Simulation summary

Crystal  Space group  Case  Method  Remark  Work function Φ [eV]  observed
rhombohedral C₂MoSi  R3m, rhombohedral  (112̄0) surface, 7.8 Å thick film  DFT-PBE  -  4.58  -
TaGe2  P6222  (0001) surface, 6.8 Å film  optB88-vdW  -  4.50  -
monoclinic CoIrSi₂  P2₁, monoclinic  (001) surface, 18.5 Å thick film  DFT-PBE  -  4.60  -
Bi3Se4  R-3m  sheet, 2 layers  PBE+D3(BJ)  -  4.56  -
orthorhombic Ni₂Pd₄Si₃  Amm2, orthorhombic  (010) surface, 21.2 Å thick film  DFT-PBEsol  -  4.82  -
PdTa2S3Te3  -  sheet  DFT-PBEsol  doubtful  5.07  -
NTa  -  (11-20) film, around 9 Å in thickness  RPBE  -  4.32  -
cubic Co₃Fe  Pm3̄m, cubic  (111) surface, 4.0 Å thick film  DFT-PBE  -  4.05  -
IrPtGeSi  Pmc21  (010) surface, 18.2 Å film  r2SCAN+SOC  -  4.88  -
Zr  Fm-3m  (001) surface, 4.5 Å film  DFT-PBEsol  -  4.08  Zr (α, P63/mmc): work function = 4.05 eV
Ge₂Th  -  (001) film, thickness ≈ 10 Å, Hf substituted for the outermost Th  DFT-r2SCAN  -  4.32  -
cubic Fe  Fm3̄m, cubic  (111) surface, 9.8 Å thick film  DFT-PBEsol  doubtful  5.28  Fe (Im-3m): work function = 4.81 eV ((111) face)
tetragonal GaMnNi₂  I4/mmm, tetragonal  (100) surface, 5.6 Å thick film  DFT-PBEsol  -  4.53  -
rhombohedral GaInTe₂  R3̄m, rhombohedral  (112̄0) surface, 8.5 Å thick film  DFT-PBEsol  -  4.60  -
tetragonal IrO₄Pt  P4̄2₁m, tetragonal  (100) surface, 6.9 Å thick film  DFT (LDA)  -  6.80  -
PtAl  P4/mmm  (110) surface, 6.8 Å film  DFT-PBEsol  -  4.87  -